Simulation summary

crystal, symmetry, system, method, remark, result, experiment
MoSeTe, R3m, -, MS2, doubtful: it includes the strain energy of another functional's geometry, formation energy -0.48 eV/atom, -
wurtzite CdTe, P63mc, "(10-10) surface, 4.0 Å film", HSE06@PBE, -, computed band gap 2.37 eV, "CdTe (P63mc): band gap = 1.47 eV (film, UV-Vis absorption)"
orthorhombic HfTiSi4, #22, -, MACE-MPA-0 (machine-learned potential), -, bulk modulus 154 GPa, -
r-boron nitride, #160, "V_B (q = 0) center, 32-atom simulation cell", rev-vdW-DF2, -, largest spin moment on one atom 0.551 μB, -
HfZrTi2O8, P2, "neutral Hf-on-Ti antisite (site 1 of 2), 24-atom cell, from the pure elements", revTPSS, doubtful: it includes the strain energy of another functional's geometry, formation energy -0.91 eV, -
trigonal Mo2S2SeTe, #156, "Te_Mo (q = 0) center (next to 6 S), 24-atom simulation cell", PBE+D3(BJ), -, mean outward shift of the defect site's first shell of neighbours 0.132 Å; largest shift of a host atom 0.142 Å, -
diamond-cubic Ge, Fd-3m, "(001) surface, 17.3 Å film, hydrogen-capped", LAK, -, electron affinity 3.63 eV, -
hexagonal gallium telluride, -, -, PBE+D3(BJ), -, density of states within about 0.4 eV of the Fermi level 0.031 states/eV per atom, -
fluorite-type cobalt disilicide, #225, -, SevenNet-0 (machine-learned potential), -, volume 12.9 Å³/atom, volume = 12.87 Å³/atom (diffraction)
BaNbSbO6, P312, -, r2SCAN, -, transverse speed of sound in a polycrystal 2.696 km/s; elastic Debye temperature 358.2 K, -
trigonal W2Ti2C3Si, #164, "Nb_W center (3-fold site), 25% Nb substitution", PBEsol, -, density of states within about 0.4 eV of the Fermi level 0.380 states/eV per atom, -
tetragonal CuSn3O4, #107, "2D sheet, layer number N = 1", LDA, -, density of states within about 0.2 eV of the Fermi level 0.253 states/eV per atom; largest spin moment on one atom 0.000 μB, -
tetragonal GaAl2As3(100) slab, #119, d_slab = 8.0 Å, HSE06, -, computed smallest direct gap 2.317 eV, -
zinc-blende gallium arsenide(110) slab, -, d_slab = 18.1 Å, HSE06@PBE, -, ionization potential 5.24 eV, ionisation energy = 5.56 eV ((110) face)
WTiC2, -, "(11-20) film, about 8 Å thick ({110} on the underlying cubic axes)", PBE, -, density of states within about 0.2 eV of the Fermi level 0.509 states/eV per atom, -
ScYN2, P4/mmm, "(110) surface, 7.0 Å film", PET-OMat-S (machine-learned potential), -, surface energy 0.97 J/m2, -
cubic cadmium fluoride(110) slab, -, d_slab = 9.7 Å, PBEsol, -, electron affinity 4.77 eV, "CdF2 (fluorite, Fm-3m): electron affinity = 4 eV (single crystal, photoemission yield)"
beta-Ga2O3, C2/m, "(110) surface, 12.0 Å film", HSE06@PBE, -, ionization potential 8.20 eV, -
ScBC, -, "(11-20) film, about 7 Å thick, with Y for the outermost Sc", HSE06, doubtful: this k-mesh is coarse for a metal, work function 2.52 eV, -
trigonal InAlAsSb(11-20) slab, #156, d_slab = 8.6 Å, HSE06, -, ionization potential 5.43 eV, -
monoclinic Li4MgZnSiGeO8, #6, -, vdW-DF, doubtful, hole mass (harmonic mean over directions) 3.106 m_e, -
Sb4Se3Te3, C2/m, "(010) surface, 6.2 Å film", PBEsol, -, mean distance to the nearest neighbour 2.748 Å; distance between the film's outermost nuclei 4.442 Å; shortest distance between two atoms 2.587 Å, -
orthorhombic Ga2AlPAs2(010) slab, #44, d_slab = 17.8 Å, LDA, -, ionization potential 5.24 eV, -
zinc-blende SiGe, #216, "V_Ge (q = 0) center, 32-atom simulation cell", LDA, "doubtful: the moment doesn't fit the electron count, so bands are partly filled on this k-mesh", computed gap between filled and empty levels 0.000 eV, -
rhombohedral MgPtO2, #166, -, PBE, -, lowest optical phonon at the zone centre (negative if imaginary) 205.3 cm⁻¹, -
W3Ge2Si4, C2/m, -, PBEsol, doubtful: it includes the strain energy of another functional's geometry, formation energy -0.21 eV/atom, -
orthorhombic InGa2N3, #36, -, PBEsol, doubtful, mean electronic relative permittivity 6.854; long-wavelength refractive index (mean over directions) 2.618, "InGa2N3 (alloy, P63mc): electronic permittivity = 5.48 (film, NIR-UV spectroscopic ellipsometry)"
rhombohedral Pb2SSe, #166, -, PBEsol, -, formation energy -0.54 eV/atom, -
Pt2SSe2Te, P3m1, "As substituting for S, 1 in 4", LDA+SOC, -, density of states within about 0.4 eV of the Fermi level 0.288 states/eV per atom, -
monoclinic Ti2SiGe(010) slab, #12, d_slab = 7.3 Å, PBE, -, work function 4.10 eV, -
orthorhombic Nb2CN(100) slab, #44, d_slab = 6.0 Å, r2SCAN, doubtful: it includes the strain energy of another functional's geometry, surface energy 2.84 J/m2, -
NaTl-type LiZn, Fd-3m, "(111) surface, 7.1 Å film", LDA, doubtful: it includes the strain energy of another functional's geometry, surface energy 0.85 J/m2, -